Simulation summary

| crystal | symmetry | system | theory | result | lab value |
|---|---|---|---|---|---|
| Al6P4SbAs | Cm, No. 8 | (010) face, 11.9 Å thick film | PET-MAD-S 1.6 (machine-learned potential) | surface energy 0.97 J/m2 | - |
| Hf2Te2H3F | Fmmm, No. 69 | - | DFT-PBE | density of states within about 0.4 eV of the Fermi level 0.262 states/eV per atom | - |
| Ti2SnO6 | C222 | - | DFT-HSE06 | computed band gap 5.18 eV | - |
| TaMoSe2Te2 | P3m1, No. 156 | neutral antisite Te on the Se sublattice (next to 3 Mo), 24-atom supercell | SCAN | density of states within about 0.4 eV of the Fermi level 0.439 states/eV per atom | - |
| CuZnAl4 | I422, No. 97 | (100) face, 6.2 Å thick film | PET-MAD-S 1.6 (machine-learned potential) | surface energy 1.12 J/m2 | - |
| MgZn5O6 | P31m, No. 157 | (10-10) face, 9.9 Å thick film | HSE06@PBE | computed smallest direct gap 3.227 eV | - |
| CdHgZn3S5 | R3m, No. 160 | (11-20) face, 5.9 Å thick film | DFT-PBEsol | surface energy 0.42 J/m2 | - |
| Bi4PO4Cl | C2/m | - | MACE-MPA-0+D3(BJ) (machine-learned potential) | shear modulus (Hill average) 23.62 GPa; Young's modulus (Hill average) 62.26 GPa | - |
| Si3H | - | sheet, with Br for the outermost H | PBE0@PBE | ionization energy 6.02 eV | - |
| chromium diboride | - | (11-20)-cut slab, with a thickness of about 7 Å | DFT-r2SCAN | density of states within about 0.2 eV of the Fermi level 0.455 states/eV per atom; spin polarisation near the Fermi level 41.34 %; largest spin moment on one atom 1.679 μB | - |
| sodium hydroxide | - | two-dimensional crystal | DFT-PBE | electron affinity 1.52 eV | - |
| cinnabar-type mercury telluride | - | - | DFT-PBE | volume 33.1 Å³/atom | HgTe (F-43m): volume = 33.50 Å³/atom (diffraction) |